First-principles data

Hf₂InC MAX phase (space group P6₃/mmc, #194) | vdW-DF-cx | vL: 4.86 km/s | transverse acoustic velocity: 2.92 km/s | Debye temperature (ΘD): 372 K [measured: Debye temperature 330 K (211 MAX phase, calorimetric)]
AlB2-type YSi₂ | r2SCAN meta-GGA | energy required to separate the solid into free neutral atoms: 5.04 eV/atom
FeSi2 (space group Cmce) | DFT (PBE) | magnetic moment per atom: 0.0 μB/atom
Li2In2GeS6 (space group Cc) | HSE06+D3 | formation energy: -0.9 eV/atom
double perovskite Cs2NaFeCl6 (space group Fm-3m) | r2SCAN+D3 | volume: 27 A^3/atom [measured: volume 27.64 Å³/atom (300 K, diffraction)]
K₂Cd(CN)₄ (space group Fd-3m, #227) | optB86b-vdW | length of lattice vector a: 12.813 Å [measured: a = 12.84 Å (spinel)]
MgFe₂O₄ (space group Imma, #74) | HSE06 hybrid DFT (remark: in the model cell's axes, which needn't be the real crystal's) | elastic constant C11: 316 GPa | elastic constant C12: 104 GPa | elastic constant C13: 139 GPa | elastic constant C33: 274 GPa | elastic constant C44: 104 GPa | elastic constant C66: 64.7 GPa
siderite (FeCO₃) (space group R-3c, #167), on the r2SCAN+U structure | HSE06 hybrid DFT (remark: on the structure from r²SCAN+U) | ion-clamped dielectric constant: 3.19
K₂ZnSn₂Se₆ (space group P4/ncc, #130), on the r2SCAN+rVV10 structure | HSE06 hybrid DFT | calculated band-gap energy: 2.5 eV [measured: K2ZnSn2Se6 (tetragonal): band gap 1.71 eV]
TbVO4 (space group I41/amd) | r2SCANh (remark: 4f levels left out) | calculated minimum direct band gap: 4.26 eV
AuBe5-type ZrNi5 (space group F-43m) | r2SCAN meta-GGA | energy required to separate the solid into free neutral atoms: 5.13 eV/atom
BaCuTeF (space group P4/nmm, #129) | LAK | formation energy: -2.1 eV/atom